| Formula | Space group | Case | Functional | Remark | Result | experiment |
|---|---|---|---|---|---|---|
| orthorhombic WSnSSe3 | Pmn21 | - | LDA | - | density of electronic states g(E) within roughly 0.4 eV on either side of the Fermi level 0.401 states/eV per atom | - |
| monoclinic Sr2Ta2O7 | C2/m | - | HSE06 | - | frequency of the highest optical mode at Γ in the computed cell 898.8 cm-1 | - |
| cubic PdGa | Pm-3m | - | r2SCAN | - | density of electronic states g(E) within roughly 0.2 eV on either side of the Fermi level 0.329 states/eV per atom; mean carrier speed at the Fermi energy 9.207 10⁵ m/s | - |
| rhombohedral LaFeO3 | R-3c | -1.2% biaxial strain in the (0001) plane | r²SCAN+rVV10 | - | magnetic moment per atom 0.93 μB/atom | unstrained LaFeO3 (orthorhombic perovskite, Pnma): saturation moment per atom = 0.0088 μB (single crystal, in a saturating field, weak ferromagnetic moment of canted antiferromagnet, bulk) |
| triclinic AsSe3S2F | P1 | - | LDA | doubtful: it includes the strain energy of another functional's geometry | heat of formation -0.35 eV atom⁻¹ | - |
| Co2FeCu7 | Pm | - | AM05 | - | calculated band gap 0.00 eV | - |
| orthorhombic CaZr2SeO8 | Cmmm | - | HISS | - | isotropic aggregate VS 4.493 km s⁻¹; Debye temperature derived from elastic moduli 654.7 K | - |
| tetragonal VPt | P4/mmm | - | r²SCAN-L | - | cell volume per atom 14.2 Å³ per atom | volume = 14.08 Å³/atom (diffraction) |
| monoclinic Na2LiVS2Se2 | P2 | - | r²SCAN+D3(BJ)-ATM | - | frequency of the highest optical mode at Γ in the computed cell 508.5 cm-1; ΔE_mix vs. Cmm2 Li3VS2Se2 and Cmm2 Na3VS2Se2 -3.594 meV/atom | - |
| rock-salt SrO | Fm-3m | -0.8% biaxial strain in the (001) plane | PBEsol | - | cell volume per atom 16.7 Å³ per atom | unstrained SrO (Fm-3m): volume = 17.19 Å³/atom (298 K, diffraction) |
| Zr2CuAs4 | P-4m2 | - | OFR2 | - | density of electronic states g(E) within roughly 0.2 eV on either side of the Fermi level 0.232 states/eV per atom | - |
| ScTiMn4 | F-43m | - | SevenNet-0 (machine-learned potential) | - | heat of formation -0.25 eV atom⁻¹ | - |
| orthorhombic Cu2GeSTe2 | Imm2 | +1.5% uniaxial strain along [001] | HSE06 | - | density of electronic states g(E) within roughly 0.2 eV on either side of the Fermi level 0.124 states/eV per atom; energy relative to the unstrained structure 0.658 meV/atom; σ_uniaxial (tensile > 0) 0.609 GPa | - |
| orthorhombic Li2SiSSe2 | Cmc21 | on the lattice of Li2GeSSe2 | HSE06 | without LO-TO splitting | top zone-centre optical mode 480 cm-1 | - |
| tetragonal CuNi4Zn5 | P4/mmm | - | PBEsol+DMFT | - | largest lasting magnetic moment of any d shell in the paramagnetic regime 0.037 μB; largest instantaneous d-shell magnetic moment 0.905 μB; mass enhancement factor 1.212 | - |
| rhombohedral LiSc2TaO6 | R3 | +1.5% biaxial strain in the (0001) plane | r²SCAN+D3(BJ) | - | energy relative to the unstrained structure 5.186 meV/atom; direction-averaged in-plane stress σip (positive for tension) 4.796 GPa | - |
| tetragonal SrAg5Cd | I-4m2 | - | HSE06 | - | density of electronic states g(E) within roughly 0.2 eV on either side of the Fermi level 0.381 states/eV per atom | - |
| rhombohedral Sn3NO4F3 | R3 | - | PBEsol | - | cell volume per atom 17.3 Å³ per atom | - |
| orthorhombic RuCoAl | Cmcm | +1.6% biaxial strain in the (001) plane | HSE12 | - | cell volume per atom 13.5 Å³ per atom | - |
| CuAl2-type Ta2Ni | I4/mcm | -3% biaxial strain in the (001) plane | PBEsol | - | density of electronic states g(E) within roughly 0.2 eV on either side of the Fermi level 1.085 states/eV per atom; energy relative to the unstrained structure 40.31 meV/atom; direction-averaged in-plane stress σip (positive for tension) -14.14 GPa | - |
| spinel MgTi2O4 | - | +1% biaxial strain in the (110) plane | r2SCAN | without LO-TO splitting | top zone-centre optical mode 640 cm-1 | - |
| Cs3KAuI2Cl | Pm | - | r²SCAN+D4 | - | minimum optical phonon frequency ω_min at the Γ point (imaginary modes negative) 21.52 cm-1; average ε∞ 2.844; mean long-wavelength refractive index 1.686 | - |
| orthorhombic YGaAl3N5 | Imm2 | +1% biaxial strain in the (100) plane | LDA | - | calculated band gap 2.05 eV | - |
| triclinic Ta5W | P-1 | - | HSE06 | - | density of electronic states g(E) within roughly 0.4 eV on either side of the Fermi level 0.900 states/eV per atom | - |
| trigonal ordered BeZn2S2.5Se0.5 | P3m1 | - | PBEsol | - | compression modulus 80 GPa | - |
| monoclinic Sr2PN | Cm | - | HSE06 | - | density of electronic states g(E) within roughly 0.4 eV on either side of the Fermi level 0.401 states/eV per atom | - |
| trigonal La3Ag2Al | P-3m1 | - | r2SCAN | - | c-axis resistivity–mean free path product 20.86 10⁻¹⁶ Ω m² | - |
| tetragonal SrMgSb | I4/mmm | on the lattice of CaMgSb | PBEsol | - | minimum optical phonon frequency ω_min at the Γ point (imaginary modes negative) 69.40 cm-1 | - |
| Y4Se3SCl4 | Fmm2 | - | r²SCAN+D3(BJ) | doubtful | average electron effective mass 1.49 m_e | - |
| L12 LaSn3 | Pm-3m | - | WC+SOC | - | mean carrier speed at the Fermi energy 5.464 10⁵ m/s | - |
| tetragonal AlAsS4 | I-4 | - | HSE06 | - | calculated band gap 2.78 eV | - |
| orthorhombic HfInSn | Cmcm | - | HSE06 | - | heat of formation -0.25 eV atom⁻¹ | - |